| formula | symmetry | case | experimental value | theory | volume per atom [Å3/atom] |
|---|---|---|---|---|---|
| 9R-ZnS | - | - | ZnS (P63mc): volume = 19.81 Å³/atom (diffraction) | HSE06 hybrid DFT | 20.0 |
| rhombohedral In4Ca3O9 | R32 | - | - | SevenNet-l3i5 (machine-learned potential) | 14.3 |
| NbMoN2 | P-6m2 | - | - | r2SCAN meta-GGA | 10.5 |
| tetragonal GaNi2Cr | P4/mmm | - | - | r2SCAN meta-GGA | 12.1 |
| monoclinic AuCuCe2O2S2 | P2_1/m | - | - | SevenNet-l3i5 (machine-learned potential) | 17.5 |
| Pb2CoTeO6 | R-3 | +3.6% uniaxial strain along [0001] | unstrained Pb2CoTeO6 (Fm-3m): volume = 12.82 Å³/atom (diffraction) | DFT (PBEsol) | 12.9 |
| orthorhombic ThTeF2 | Pmmn | - | - | r2SCAN meta-GGA | 19.5 |
| orthorhombic ordered Sn0.5Ge0.5Se0.25Te0.75 | Cmmm | - | - | r2SCAN meta-GGA | 28.3 |
| tetragonal Sn3GaMg4Ba2 | P-4m2 | - | - | PET-OMat-S (machine-learned potential) | 29.1 |
| cubic Al2La6O | Fm-3m | - | - | DFT (PBEsol) | 27.1 |
| HfRh5 | Cmmm | at 8 GPa | - | DFT (PBEsol) | 13.9 |
| hexagonal CoNi3 | P6_3/mmc | +2.4% biaxial strain in the (0001) plane | - | PET-OMat-S (machine-learned potential) | 11.2 |
| cubic InLu3C | Pm-3m | -0.8% biaxial strain in the (110) plane | - | DFT (PBEsol) | 20.8 |
| monoclinic Cu2GeO3 | Cc | - | - | r2SCAN meta-GGA | 12.4 |
| rhombohedral Bi4Ga4CdSe | R3m | at 6 GPa | - | r2SCAN meta-GGA | 28.3 |
| triclinic Pd3SnTe2Se6 | P1 | - | - | r2SCAN meta-GGA | 23.1 |
| C10H10Cl2HgN6O2 | P-1 | - | volume = 11.54 Å³/atom (298 K, diffraction) | r2SCAN+D3(BJ)-ATM | 11.0 |
| rhombohedral Co7Mo6 | R-3m | +0.8% uniaxial strain along [0001] | unstrained Co7Mo6 (R-3m): volume = 12.90 Å³/atom (diffraction) | DFT (PBEsol) | 12.3 |
| La3YAu4Sn4 | C2/m | - | - | PET-OMat-S (machine-learned potential) | 26.1 |
| triclinic CoFeY2Ge4 | P1 | - | - | DFT (PBEsol) | 17.3 |
| LuBiO4 | P21/c | -0.5% uniaxial strain along [001] | - | PET-MAD-S 1.6 (machine-learned potential) | 13.0 |
| trigonal MoTaSnS6 | P3m1 | at 4.5 GPa | - | DFT-LDA | 17.3 |
| trigonal RhGe4 | P3_121 | - | - | DFT (PBEsol) | 17.2 |
| trigonal Mo4Cr3Nb2 | P-3m1 | - | - | r2SCAN meta-GGA | 14.7 |
| trigonal ordered In0.5Ga0.5P | P3m1 | - | - | GFN1-xTB (tight binding) | 24.1 |
| tetragonal Ni4TiS4 | I-42m | - | - | DFT (PBEsol) | 15.1 |
| orthorhombic Ti5Co6Nb | Cmmm | - | - | r2SCAN+rVV10 | 13.4 |
| cubic TaK2Br6 | Fm-3m | +1.2% uniaxial strain along [110] | - | r2SCAN meta-GGA | 32.1 |
| monoclinic CdSn2Pb3Te6 | C2/m | - | - | HSE06 hybrid DFT | 32.6 |
| tetragonal AlPd7 | I4/mmm | - | - | DFT (PBEsol) | 14.4 |
| tetragonal CO2 | P4_2/mnm | at 0.5 GPa | CO2 (Pa-3) at ambient pressure: volume = 14.82 Å³/atom (150 K, diffraction) | DFT-LDA | 11.7 |
| monoclinic C10H8As3O6Ta | C2 | - | - | rVV10 | 13.5 |